Calculated properties

When Li4Ni3H12 [Im-3m, #229] is calculated with DFT (r2SCAN), the cell volume per atom is 7 Å3/atom.
When K2Ti2O3S2 [C2/m, #12] is calculated with r²SCAN+rVV10, the cell volume per atom is 19 Å3/atom.
We ran DFT (r2SCAN) on tantalum dioxide [P2_1/c, #14] and found that its cell volume per atom is 12 Å3/atom. Experiment gives TaO2 (I41/a) a volume of 11.31 Å³/atom (diffraction).
When ThCr2Si2-type LaNi2As2 is calculated with DFT (r2SCAN), the cell volume per atom is 17 Å3/atom.
We ran DFT (PBE) on BaSr2Au2Sb2 [Immm, #71] and found that its cell volume per atom is 32 Å3/atom.
When SrIBr [Pnma] is calculated with vdW-DF3-opt2, the cell volume per atom is 37 Å3/atom.
When lithium tetrahydroberyllate [P-42c, #112] is calculated with DFT (r2SCAN), the cell volume per atom is 15 Å3/atom. In the lab, Li2BeH4 (P21/c) shows a volume of 8.76 Å³/atom (293 K, diffraction).
When orthorhombic perovskite KHgF3 is calculated with DFT (r2SCAN), the cell volume per atom is 17 Å3/atom. As measured, KHgF3 (Cmmm) has a volume of 17.15 Å³/atom (diffraction).
When AgBr2 [C2/m, #12] is calculated with HSEsol, the cell volume per atom is 33 Å3/atom.
We ran DFT (r2SCAN) on Ce2AlSi3 [Imm2] and found that its cell volume per atom is 21 Å3/atom.
When BaMgSiS4 [Ama2, #40] is calculated with r²SCAN+rVV10, the cell volume per atom is 25 Å3/atom.
We ran DFT (r2SCAN) on BaFe2S3 [Cmcm, #63] and found that its cell volume per atom is 23 Å3/atom. When it is measured, the volume is 21.70 Å³/atom (diffraction).
When Na2TiO3 [Fddd] is calculated with DFT (r2SCAN), the cell volume per atom is 11 Å3/atom.
We ran DFT (PBE) on calcium sulfate [I4_1/a, #88] and found that its cell volume per atom is 12 Å3/atom. Experimentally, CaSO4 (Cmcm) has a volume of 12.72 Å³/atom (diffraction).
When RbCoGe2O6 [C2/c] is calculated with r²SCAN+rVV10, the cell volume per atom is 13 Å3/atom.
When Rb3OCl [Pnma] is calculated with DFT (PBE), the cell volume per atom is 33 Å3/atom.